Computed values

Ce2ThO6 (Immm)
functional: r2SCAN
formation energy: -3.87 eV per atom

Sr2Pb3O8 (P63mc)
functional: r2SCAN
shear modulus: 22 GPa
E: 61 GPa

SrSn3Te4 (Pm)
functional: HSE06
calculated direct band gap: 0.57 eV

Nd4SbTe3 (I4/mmm)
functional: r²SCAN with the coupling to phonons
γ (r2SCAN): 12.15 mJ/(mol K²)

ordered Ga0.75Al0.25P (I-42m)
functional: r²SCAN with the gap of HSE06, with independent particles
max. principal RI (λ = 1550 nm): 2.94

ScNi6Ge6 (P6/mmm)
functional: r2SCAN
volume per atom: 13.2 Å^3/atom
measured: volume = 13.41 Å³/atom (diffraction)

Sc6Ni2In(111) surface (Immm), no spin
functional: r2SCAN
surface energy γ: 1.42 J/m2

Ca3MoO6(100) surface (P2_1/c)
functional: r2SCAN
surface energy γ: 1.03 J/m2

YNiGeSi (Cmcm)
functional: r2SCAN
D_calc: 6.15 g/cm^3
energy relative to competing phases: -35 meV per atom
cohesive energy per atom: 5.17 eV per atom
density of states at the Fermi energy: 0.33 per eV per atom

Pd6CuTe (C2/m)
functional: r2SCAN
volume per atom: 15.4 Å^3/atom

γ′-Ni3Al (Pm-3m), no spin
functional: r2SCAN
D_calc: 7.73 g/cm^3
cohesive energy per atom: 4.78 eV per atom
density of states at the Fermi energy: 1.291 per eV per atom
measured: Ni3Al (L1_2, Pm-3m): cohesive energy = 4.62 eV per atom; Ni3Al (Pm-3m): density = 7.5 g/cm³

Sr3BiN (Pm-3m)
functional: HSE06
formation energy: -0.94 eV per atom